Simulation summary

1. La3CuZrS7 (P6_3): DFT-r2SCAN reciprocal of the direction-averaged inverse hole effective mass 1.591 m_e, polycrystalline shear modulus in the Voigt-Reuss-Hill approximation 16.63 GPa, Hill-averaged Young's modulus 45.42 GPa, elastic constant C11 83.61 GPa, elastic constant C12 38.44 GPa
2. CsHg2GaTe4 (I222): DFT-r2SCAN (remark: doubtful) reciprocal of the direction-averaged inverse hole effective mass 0.913 m_e
3. C8O4Te2 (Pca21): mBJ reciprocal of the direction-averaged inverse hole effective mass 2.686 m_e
4. phosphorus trifluoride (Ama2), (100) plane strained biaxially by -0.75%: r2SCAN+D3(BJ) (remark: doubtful) reciprocal of the direction-averaged inverse hole effective mass 5.397 m_e
5. SnHg4SeTe4 (Imm2): r2SCAN+rVV10 reciprocal of the direction-averaged inverse hole effective mass 1.444 m_e
6. Zr3Pt2NiSi3 (Imm2), lattice fixed to that of Ti3Pt2NiSi3: SCAN reciprocal of the direction-averaged inverse hole effective mass 1.103 m_e
7. KLiCrO4 (I-4): MGGAC (remark: doubtful) reciprocal of the direction-averaged inverse hole effective mass 6.045 m_e
8. S (Cmcm), at 6 GPa: vdW-DF2 (remark: doubtful) reciprocal of the direction-averaged inverse hole effective mass 0.399 m_e
9. indium phosphide, under +6.75% shear between [001] and [110]: DFT-r2SCAN reciprocal of the direction-averaged inverse hole effective mass 0.173 m_e, E_strained − E_unstrained 16.98 meV per atom, shear stress τ 3.132 GPa; vs observed: unstrained InP (F-43m): hole mass 0.6 m_e (298 K, density-of-states)
10. Ba3ZnN2O (P4/mmm): DFT-HSE06 (remark: doubtful) reciprocal of the direction-averaged inverse hole effective mass 0.772 m_e
11. lithium thioantimonite (R-3), (0001) plane strained biaxially by -1%: DFT-PBEsol reciprocal of the direction-averaged inverse hole effective mass 0.964 m_e, E_strained − E_unstrained 0.988 meV per atom, avg. in-plane stress (+ = tension) -0.701 GPa
12. antimony oxysulfide (C2/m): r2SCAN+D3(BJ) reciprocal of the direction-averaged inverse hole effective mass 1.413 m_e
13. BeMg3Se2Te2 (Pmm2): WC (remark: doubtful) reciprocal of the direction-averaged inverse hole effective mass 0.642 m_e
14. YGaB2O6 (R-3): MS2 reciprocal of the direction-averaged inverse hole effective mass 2.335 m_e
15. ordered In0.5Al0.5Te (I-42d): DFT (LDA) reciprocal of the direction-averaged inverse hole effective mass 0.595 m_e
16. Lu3O4At (P4/mmm): DFT-PBEsol reciprocal of the direction-averaged inverse hole effective mass 1.152 m_e, median energy of optical excitations 6.516 eV
17. Ba2SrPbS4 (P2/m), lattice fixed to that of Ba2SrCaS4: DFT-PBEsol (remark: doubtful) reciprocal of the direction-averaged inverse hole effective mass 0.523 m_e
18. wurtzite zinc sulphide: r2SCAN+D3(BJ) reciprocal of the direction-averaged inverse hole effective mass 0.498 m_e; vs observed: hole mass 0.49 m_e (in the basal plane, top)
19. PbHfSiO5 (C2/c), (100) plane strained biaxially by +0.75%: DFT-r2SCAN reciprocal of the direction-averaged inverse hole effective mass 1.332 m_e, E_strained − E_unstrained 1.300 meV per atom, avg. in-plane stress (+ = tension) 2.339 GPa
20. C9H9ClN2O2 (P-1), +2.4% biaxial strain parallel to (001), zero out-of-plane strain: r2SCAN+D3(BJ) reciprocal of the direction-averaged inverse hole effective mass 2.811 m_e, E_strained − E_unstrained 0.896 meV per atom, avg. in-plane stress (+ = tension) 0.548 GPa
21. In2Ga3Al3As8 (P3m1): DFT-r2SCAN reciprocal of the direction-averaged inverse hole effective mass 0.192 m_e
22. silver cyanide (R3m): mTASK reciprocal of the direction-averaged inverse hole effective mass 1.870 m_e
23. ordered Zn0.5Cd0.5Se2 (P2_1/c), under +4.5% shear between [001] and [010]: DFT-PBEsol reciprocal of the direction-averaged inverse hole effective mass 0.364 m_e, E_strained − E_unstrained 3.910 meV per atom, shear stress τ 1.260 GPa
24. cubic double perovskite lead indium niobate: DFT-PBEsol (remark: doubtful) reciprocal of the direction-averaged inverse hole effective mass 1.602 m_e
25. gamma-SeO2 (Pmc21), -3% biaxial strain in the (001) plane, other dimensions held: r2SCAN+D3(BJ) reciprocal of the direction-averaged inverse hole effective mass 2.419 m_e, E_strained − E_unstrained 10.98 meV per atom, avg. in-plane stress (+ = tension) -4.058 GPa
26. Sr3Sc2O6 (I4/mmm), under +6.75% shear between [100] and [001]: r2SCAN+rVV10 reciprocal of the direction-averaged inverse hole effective mass 1.300 m_e
27. ZnIn4P4Se (R3m), +0.8% biaxial strain in the (0001) plane: DFT-r2SCAN reciprocal of the direction-averaged inverse hole effective mass 0.206 m_e, E_strained − E_unstrained 1.379 meV per atom, avg. in-plane stress (+ = tension) 1.109 GPa
28. C4H12Br6O4Ta2 (P-1), P = 1 GPa: r2SCAN+D3(BJ) (remark: doubtful) reciprocal of the direction-averaged inverse hole effective mass 3.933 m_e
29. C2H8ClN5O (P-1), -4.5% uniaxial strain along [001], other dimensions held: HSE06+D3(BJ) (remark: doubtful) reciprocal of the direction-averaged inverse hole effective mass 4.110 m_e
30. alpha-vanadium(V) oxide (Pmmn): DFT (LDA) reciprocal of the direction-averaged inverse hole effective mass 2.485 m_e
31. tellurium dioxide (C2/c): rMS-RPBEl reciprocal of the direction-averaged inverse hole effective mass 1.005 m_e
32. xenon (P6_3/mmc): optB86b-vdW reciprocal of the direction-averaged inverse hole effective mass 2.192 m_e